DFT results

BP in P63mc, at 10 GPa by GGA-PBE → volume per atom 11.1 Å³/atom [lab value: BP (F-43m) at ambient pressure: volume 11.68 Å³/atom (diffraction)]
orthorhombic NiPd₂Co in Pmm2 by GGA-PBE → net spin moment 0.80 μ_B/atom
C54 TiGe₂ in Fddd, (001) in-plane biaxial strain of -0.75% by r²SCAN → volume per atom 15.7 Å³/atom [lab value: unstrained TiGe2 (Fddd): volume 15.97 Å³/atom (diffraction)]
SrCaRu2O6 in P4/mmm by GGA-PBEsol (remark: doubtful: it includes the strain energy of another functional's geometry) → formation enthalpy -1.79 eV per atom
AuGaI4 in C2/m, at 3 GPa by HSE06+D3(BJ) → theoretical direct band gap 1.272 eV
tetragonal CaNa₂H₂Cl₂ in P4/mmm by r2SCAN+rVV10 → me* 0.63 m_e
orthorhombic NiCoF₄ in Cmmm by GGA-PBEsol → highest spin magnetic moment among all atomic sites 2.547 μB
trigonal Cd₃STe₂ in P3m1 by GGA-PBE → volume per atom 33.2 Å³/atom
orthorhombic Cr₂MgO₄ in Cmc2₁ by WC → highest spin magnetic moment among all atomic sites 2.562 μB [lab value: Cr2MgO4 (I41/amd): ordered moment 2.08 μB (for Cr, neutron diffraction)]
orthorhombic Zn₆CdO₇ in Imm2 by GGA-PBEsol → directional harmonic mean hole mass ⟨1/mh*⟩⁻¹ 0.230 m_e
monoclinic SiC in Cc by GGA-PBEsol → mean C-site bond distance (CN = 4) 1.778 Å
orthorhombic TiHf₂S₆ in Immm by GGA-PBE → volume per atom 19.3 Å³/atom
orthorhombic TiZrBa₂O₆ in Pmm2, in the Pb₂ZrTiO₆ lattice by GGA-PBE → theoretical direct band gap 2.438 eV
trigonal SnSiGe₂ in P3m1 by LDA (remark: doubtful: it includes the strain energy of another functional's geometry) → formation enthalpy 0.11 eV per atom
cubic RuCo₂Si in Fm3̄m by r²SCAN → theoretical VBM–CBM gap 0.00 eV
hexagonal Mo₃WSe₈ in P6̄m2, +1% uniaxial strain parallel to [11̄00] by rev-vdW-DF2 → strain energy Es 1.060 meV per atom, uniaxial stress (+ tensile, − compressive) 1.599 GPa
cubic Ga₃ZrIr₄ in Im3̄m by PET-MAD-S 1.6 (machine-learned potential) → formation enthalpy -0.57 eV per atom
HfWC in P3m1 by GGA-PBE → formation enthalpy -0.45 eV per atom
L12 Al₃Y by PET-OMat-S (machine-learned potential) → speed of sound (longitudinal, polycrystalline) 6.327 km/s, polycrystalline transverse sound velocity 3.900 km/s, Debye temperature from elastic constants 476.8 K
monoclinic SnSeClI in Cm by MACE-MPA-0 (machine-learned potential) (remark: doubtful: it includes the strain energy of another functional's geometry) → formation enthalpy -0.38 eV per atom
orthorhombic MoW₂GeSi₅ in Fmm2, (001) in-plane biaxial strain of +0.8% by LDA → volume per atom 13.6 Å³/atom
tetragonal TaSbSe₅ in I4mm, P = 20 GPa by GGA-PBEsol → volume per atom 23.1 Å³/atom
tetragonal InLiSe₂ in P4̄m2 by WC → volume per atom 25.7 Å³/atom
Hf3TiAl2C2 in P-3m1, P-3m1 order with 17% unlike pairs by r²SCAN → density of states N(E) averaged over approximately EF ± 0.4 eV 0.310 states/eV per atom, relative energy E_rel (reference: P3m1 ordering) 0.101 meV per atom
hexagonal Ni₆BSi₂ in P6̄2m, -0.8% uniaxial strain parallel to [0001] by PET-MAD-S 1.6 (machine-learned potential) → strain energy Es 0.111 meV per atom, uniaxial stress (+ tensile, − compressive) -0.468 GPa
orthorhombic Zn₃HgS₂Se₂ in Amm2, (010) in-plane biaxial strain of -1% by GGA-PBEsol → me* 0.08 m_e
monoclinic In₇Cu₂Ag₂Au in P2, (001) in-plane biaxial strain of -3% by r²SCAN → lattice parameter a 5.215 Å, length of lattice vector b 9.319 Å, length of lattice vector c 5.829 Å, density 9.251 g/cm³, mean nearest-neighbor separation 2.750 Å, minimum first-shell distance around Au 2.846 Å
monoclinic Mo₂WN₃ in C2/m, C2/m-ordered, unlike-pair fraction 50% by optB88-vdW (remark: doubtful: it includes the strain energy of another functional's geometry) → energy relative to the C2/m ordering with 33% unlike pairs -0.367 meV per atom
orthorhombic FeS₂, (001) in-plane biaxial strain of -2% by GGA-PBE → volume per atom 13.2 Å³/atom [lab value: unstrained FeS2 (Pnnm): volume 13.61 Å³/atom (diffraction)]
hexagonal ReSSe in P6₃mc by GGA-PBEsol (remark: doubtful: it includes the strain energy of another functional's geometry) → formation enthalpy -0.25 eV per atom
orthorhombic CuCeCaO₄ in Aem2 by GGA-PBEsol (remark: doubtful: it includes the strain energy of another functional's geometry) → formation enthalpy -2.39 eV per atom
cubic TiRbCsCl₆ in F4̄3m by LDA → formation enthalpy -2.12 eV per atom